DFT results

With HSE06@PBE, we obtain for In2AlGaO6 [Cm] (-1.6% biaxial strain in the (001) plane) a calculated smallest direct gap of 3.414 eV. With r2SCAN+rVV10, we obtain for ordered Sc0.5In0.5N [I4_1/amd, No. 141] (under 15 GPa pressure) a calculated smallest direct gap of 2.533 eV. Calculations on Y2Sc3N5 [C2/m] (-0.75% biaxial strain in the (001) plane) with PBE (remark: doubtful: the gap is so narrow that the bands may be crossed or inverted) yield a calculated smallest direct gap of 0.684 eV. Calculations on HgCd2S3 [I-4m2, No. 119] (+2% isotropic strain within the (001) plane) with PBEsol yield a calculated smallest direct gap of 0.340 eV. With HSEsol, we obtain for Sc2In2GaN5 [Cm] a calculated smallest direct gap of 3.083 eV. Calculations on GeSiO4 [C2221] (+2% uniaxial strain along [001]) with HSE06@PBE yield a calculated smallest direct gap of 6.323 eV. Calculations on TaYO4 [P-4m2, No. 115] (under 5 GPa pressure) with GW (G0W0@PBE) yield a calculated smallest direct gap of 4.183 eV. In the lab, TaYO4 (C2/c) at ambient pressure shows a band gap of 5.0 eV (transmittance). With WC, we obtain for a 2D slab of ordered WS0.5Se1.5 a calculated smallest direct gap of 1.578 eV. Calculations on ZnCd2S2Se [Imm2, No. 44] with HSE06@PBE yield a calculated smallest direct gap of 2.081 eV. With r2SCAN, we obtain for Ca2OsH6 [Fm-3m] (-1% biaxial strain in the (110) plane) a calculated smallest direct gap of 3.078 eV. With HSE06, we obtain for a 2D slab of Sb2OS2 (uniaxial strain εyy = +4.8%, y in-plane and ⊥ shortest lattice vector) a calculated smallest direct gap of 2.935 eV. Calculations on Ruddlesden-Popper SnSr2O4 [I4/mmm, No. 139] (-2% isotropic strain within the (001) plane) with HSE06@PBE yield a calculated smallest direct gap of 5.079 eV. Measurements on unstrained SnSr2O4 (Cmce) find an optical gap of 4.6 eV (roughly, at an unstated temperature, by optical absorption). With HSE06, we obtain for hexagonal diamond Si [P6_3/mmc, No. 194] (+1.6% [0001] uniaxial strain) a calculated smallest direct gap of 1.876 eV. Experimentally, unstrained Si (phase not stated) has a smallest direct gap of 3.4 eV (4 K). Calculations on cubic BAs [F-43m] with PBE0@PBE yield a calculated smallest direct gap of 4.733 eV. Experiment gives it a smallest direct gap of 4.12 eV (298 K, ellipsometry). Calculations on Sc5InN6 [P2/m] (+2% uniaxial strain along [010], other dimensions held) with PBEsol0 yield a calculated smallest direct gap of 2.167 eV. With r2SCANh, we obtain for Sr2Sn2O5Te [I422] (at 2 GPa) (remark: doubtful: the k-points may have missed a band edge, or a crossing of bands) a calculated smallest direct gap of 0.233 eV. With HSE06@PBE, we obtain for rock salt CsCl (ε_biax = +2% in the (001) plane, all other strains zero) a calculated smallest direct gap of 6.193 eV. Experimentally, unstrained CsCl (Pm-3m) has a band gap of 8.3 eV. Calculations on a 2D slab of WTeSe (lattice parameters set to WTeS values) with PBEsol yield a calculated smallest direct gap of 1.290 eV. With PBE+D3(BJ), we obtain for SnZrS4 [P-3m1, No. 164] a calculated smallest direct gap of 1.521 eV. Calculations on ordered Ge0.375Si0.625 [P3m1, No. 156] (-1% isotropic strain within the (0001) plane) with PBEsol yield a calculated smallest direct gap of 0.668 eV. With PBE0, we obtain for zinc-blende BP [F-43m] a calculated smallest direct gap of 5.125 eV. Experimentally, BP (F-43m) has a smallest direct gap of 4.25 eV (film, photo- and electroreflectance). With rev-vdW-DF2, we obtain for NbScBa2O6 [Pmm2, No. 25] a calculated smallest direct gap of 1.385 eV. With r2SCAN+rVV10, we obtain for ZnO a calculated smallest direct gap of 1.142 eV. Measurements on ZnO (P63mc) find a band gap of 3.37 eV (300 K). With HSE06, we obtain for tetragonal BaTiO3 [P4mm] (+2% biaxial strain in the (001) plane) a calculated smallest direct gap of 3.580 eV. In experiments on unstrained BaTiO3 (P4mm), the smallest direct gap is 3.05 eV (298 K, optical absorption). Calculations on LiInO2 [I41/amd] (-1.2% biaxial strain in the (001) plane) with HSE06@PBE yield a calculated smallest direct gap of 4.080 eV. Calculations on P-AuBr (+1.2% isotropic strain within the (001) plane) with PBE+D3(BJ) yield a calculated smallest direct gap of 1.578 eV. With PBE, we obtain for ordered Cd0.5Zn0.5Te [P6_3mc, No. 186] a calculated smallest direct gap of 0.614 eV. With rSCAN, we obtain for NbCu3Se2S2 [Cmm2, No. 35] a calculated smallest direct gap of 2.059 eV. With mBJ, we obtain for ZnMg2PAs [P3m1, No. 156] a calculated smallest direct gap of 1.741 eV. Calculations on MoWTe4 [P-6m2] with HSE06 yield a calculated smallest direct gap of 1.171 eV. With HSE06@PBE, we obtain for HfSiC2 [P3m1, No. 156] (-1% [0001] uniaxial strain) a calculated smallest direct gap of 2.236 eV. Calculations on Ga4CaO7 [C2/c, No. 15] (-1% isotropic strain within the (001) plane) with PBE yield a calculated smallest direct gap of 2.599 eV.